First-principles data

compound & symmetry & system & method & remark & volume [Å³/atom] & experiment \\
\hline
Pt$_{3}$PdGe$_{2}$Si$_{2}$ & Pm & - & SevenNet-0 (machine-learned potential) & - & 16.2 & - \\
SnPtS4 & C2/m & +1.5% uniaxial strain along [001] & PET-OMat-S+D3(BJ) (machine-learned potential) & - & 20.8 & - \\
lead zirconate titanate 50/50 & I4mm & +2% biaxial strain in the (001) plane & PET-OMAD-S (machine-learned potential) & - & 13.6 & - \\
CdMg$_{3}$O$_{4}$ & P$\bar{4}$m2 & - & MACE-MPA-0 (machine-learned potential) & - & 13.3 & - \\
In$_{2}$GaP$_{3}$ & I$\bar{4}$m2 & -1% biaxial strain in the (001) plane & DFT (PBEsol) & - & 23.3 & - \\
BaCuNiAs$_{2}$ & I$\bar{4}$m2 & - & MACE-MPA-0 (machine-learned potential) & - & 20.9 & - \\
tetragonal Pb2HfNbO6 & P4mm & P = 9 GPa & PET-MAD-S 1.6 (machine-learned potential) & - & 13.1 & - \\
wurtzite gallium mononitride & - & -0.5% biaxial strain in the (0001) plane & PET-OMAD-S (machine-learned potential) & - & 11.3 & unstrained GaN (P63mc): volume 11.52 Å³/atom (diffraction) \\
CaMnBiBr & Pmm2 & - & DFT (PBEsol) & not the ground state & 28.5 & - \\
GeSiN$_{2}$O & Cm & -1.2% biaxial strain in the (001) plane & AM05 & - & 12.8 & - \\
Li$_{2}$Y & Fd$\bar{3}$m & - & DFT-LDA & - & 21.8 & - \\
Zn$_{5}$S$_{4}$Se & R3m & - & PET-MAD-S 1.6 (machine-learned potential) & - & 20.2 & - \\
Nb$_{2}$PtPdSi$_{2}$ & Pmn2$_{1}$ & - & PET-OMat-S (machine-learned potential) & - & 15.3 & - \\
ZrSn$_{3}$S$_{8}$ & R$\bar{3}$m & -1% uniaxial strain along [0001] & DFT (PBE) & - & 24.3 & - \\
fluorite-type strontium difluoride & - & +0.5% biaxial strain in the (110) plane & WC & - & 15.9 & unstrained SrF2 (Fm-3m): volume 15.54 Å³/atom (diffraction) \\
Mn2FePtNi4 & Pmm2 & -3% biaxial strain in the (010) plane & DFT (PBEsol) & - & 11.2 & - \\
Be$_{2}$Zn$_{3}$S$_{4}$Se & R3m & - & DFT (PBE) & - & 18.5 & - \\
Mg$_{2}$Zn$_{3}$O$_{5}$ & R3m & - & MACE-MPA-0 (machine-learned potential) & - & 12.3 & - \\
alpha-trilithium nitride & - & -0.5% uniaxial strain along [0001] & PET-MAD-S 1.6 (machine-learned potential) & - & 10.8 & unstrained Li3N (P6/mmm): volume 11.36 Å³/atom (diffraction) \\
W$_{2}$S$_{3}$Se & P$\bar{3}$m1 & P-3m1 order with 5% unlike pairs & PBE+D3(BJ) & - & 18.0 & - \\
Li$_{5}$NbO$_{5}$ & C2/m & - & DFT (PBEsol) & - & 9.6 & - \\
KLaZr2O6 & Fm-3m & - & SevenNet-l3i5 (machine-learned potential) & - & 14.7 & - \\
Sc12MnCoTe4 & P-62m & +1.5% biaxial strain in the (0001) plane & DFT (PBEsol) & - & 21.3 & - \\
Y$_{3}$MnCo & Pnnm & - & DFT (PBE) & - & 23.4 & - \\
SiGe & Cm & - & GFN1-xTB (tight binding) & - & 23.1 & - \\
Ga$_{4}$PN$_{3}$ & P$\bar{4}$3m & at 10 GPa & SevenNet-l3i5+D3(BJ) (machine-learned potential) & - & 12.3 & - \\
In6Ga2Te7S & Amm2 & +2% uniaxial strain along [100] & PET-OMat-S (machine-learned potential) & - & 32.0 & - \\
wolframite-type scandium orthotantalate & P2/c & - & DFT (PBE) & - & 11.9 & - \\
Rh$_{6}$PbGe & P$\bar{6}$m2 & - & DFT (PBE) & - & 15.4 & - \\
W2Mo2Se3Te5 & Pm & +1.5% uniaxial strain along [010] & r2SCAN+rVV10 & - & 24.4 & - \\
GaAl$_{4}$Sb$_{5}$ & R3m & +0.75% biaxial strain in the (0001) plane & DFT (PBE) & - & 30.6 & - \\
BaFe$_{2}$HfO$_{6}$ & P4/mmm & - & CHGNet 0.3.0 (machine-learned potential) & - & 11.9 & - \\